compound, symmetry, case, lab value, functional, remark, result
Mg2PtSn intermetallic, "P6_3/mmc, hexagonal", -, -, DFT-LDA, -, calculated VBM–CBM gap 0.00 eV
magnesium cadmium zinc oxide (MgCdZnO3), "P3m1, trigonal", -, -, GGA-PBEsol, -, arithmetic mean of the Voigt and Reuss shear moduli 28.59 GPa; aggregate Young's modulus Y (VRH) 79.41 GPa; elastic stiffness coefficient c11 164.0 GPa; elastic stiffness coefficient c12 90.66 GPa; elastic stiffness coefficient c13 87.59 GPa
Sc6TeSe12, R-3, -, -, SevenNet-0 (machine-learned potential), -, arithmetic mean of the Voigt and Reuss shear moduli 14.40 GPa; aggregate Young's modulus Y (VRH) 39.77 GPa; elastic stiffness coefficient c11 78.24 GPa; elastic stiffness coefficient c12 52.39 GPa; elastic stiffness coefficient c13 45.91 GPa; elastic stiffness coefficient c33 62.91 GPa
barium strontium tungsten oxide (BaSr2WO6), "C2/m, monoclinic", -, -, GGA-PBEsol, -, conduction-band effective mass 0.84 m₀
cubic perovskite CsYbCl3, "Pm-3m, cubic", "+2.4% [110] uniaxial strain, lateral dimensions fixed", -, r2SCAN meta-GGA, doubtful, "relative permittivity εr (electronic contribution, averaged over directions) 3.038; mean long-wavelength refractive index 1.743"
post-perovskite MgGeO3, -, "biaxial ε∥ = -1%, (100) plane", "unstrained MgGeO3 (Pbca): static permittivity = 6.8 (polycrystal, microwave dielectric measurement)", r2SCAN meta-GGA, -, static k value 17.4
Co3PtGeSi3, "R3, rhombohedral", -, -, PET-OMat-S (machine-learned potential), -, atomic volume 12.2 Å³ per atom
tetragonal scheelite BiVO4, I41/a, -1% uniaxial strain along [001], "unstrained BiVO4 (C2/c): static permittivity = 68 (ceramic, microwave frequency)", GGA-PBEsol, -, static k value 50.2
NbMoAg2Al4 intermetallic, "P-4m2, tetragonal", in the unit cell of NbMoCu2Al4, -, GGA-PBEsol, -, phonon contribution to the basal-plane electrical resistivity at room temperature 38.17 uOhm cm; phonon-limited resistivity along the c axis at room temperature 39.51 uOhm cm; electron-phonon coupling constant λ 0.547; conduction-electron mean free path at room temperature 4.202 nm
Sc4PSe3, "Pm-3m, cubic", "biaxial ε∥ = +2%, (111) plane", -, DFT-LDA, doubtful, average DOS within approximately ±0.2 eV of the Fermi level 0.467 states/eV per atom
TiTaNb intermetallic, "P3m1, trigonal", -, -, GGA-PBEsol, -, "bulk resistivity × MFP, directional mean 6.851 10⁻¹⁶ Ω m²; ρ0λ within the basal plane 7.953 10⁻¹⁶ Ω m²; (ρλ)_c 5.365 10⁻¹⁶ Ω m²; polycrystalline Poisson's ratio ν (Hill average) 0.365; polycrystalline longitudinal elastic wave velocity vl 4.743 km/s; aggregate shear-wave velocity VS 2.184 km/s"
barium gallium silicide (BaGa4Si3), "P4/mmm, tetragonal", -, -, r2SCAN meta-GGA, -, phonon contribution to the basal-plane electrical resistivity at room temperature 10.13 uOhm cm; phonon-limited resistivity along the c axis at room temperature 80.14 uOhm cm; electron-phonon coupling constant λ 0.460; conduction-electron mean free path at room temperature 10.71 nm
GeCu2O4, "Fddd, orthorhombic", "biaxial ε∥ = +1%, (110) plane", -, CHGNet 0.3.0 (machine-learned potential), without LO-TO splitting, highest-frequency Γ mode without LO–TO splitting 659 cm⁻¹
titanium selenide (Ti2Se), "P4/nmm, tetragonal", in the unit cell of Zr2Se, -, HSE12s+SOC, -, calculated VBM–CBM gap 0.00 eV
PdCu4In intermetallic, "F-43m, cubic", -, -, DFT-LDA, -, calculated VBM–CBM gap 0.00 eV
V2SSe2Te, "P3m1, trigonal", -, -, r2SCAN+rVV10, -, average DOS within approximately ±0.2 eV of the Fermi level 0.545 states/eV per atom; spin polarization around the Fermi energy 80.37 %; maximum local spin moment 1.414 Bohr magnetons
Ir2CuAl intermetallic, "Fm-3m, cubic", -, -, HISS, -, calculated VBM–CBM gap 0.00 eV
strontium cadmium oxide (SrCdO2), "P3_121, trigonal", -, -, r2SCAN+rVV10, -, atomic volume 17.7 Å³ per atom
Sn3Ge3Pb4, "R3m, rhombohedral", -, -, GGA-PBEsol, -, average DOS within approximately ±0.2 eV of the Fermi level 0.176 states/eV per atom
iron tantalum oxide (FeTaO4), "I-4m2, tetragonal", -, -, PBEsol+DMFT, -, largest persistent d-electron local moment in the paramagnet 4.707 Bohr magnetons; largest instantaneous d-electron local moment 4.735 Bohr magnetons
Ti4GaGe, P-6m2, -, -, PET-MAD-S 1.6 (machine-learned potential), -, frequency of the lowest Γ-point optical mode (negative values denote imaginary frequencies) 94.66 cm⁻¹
Ni10SnSi, C2/m, -, -, BLYP, -, magnetic moment 0.09 μB per atom
zinc indium nitride (Zn2InN), "R-3m, rhombohedral", -, -, GGA-PBEsol, -, electrical resistivity at 300 K 32.4 uOhm cm
KBrF2, R-3m, -, -, r2SCAN meta-GGA, -, frequency of the lowest Γ-point optical mode (negative values denote imaginary frequencies) 99.50 cm⁻¹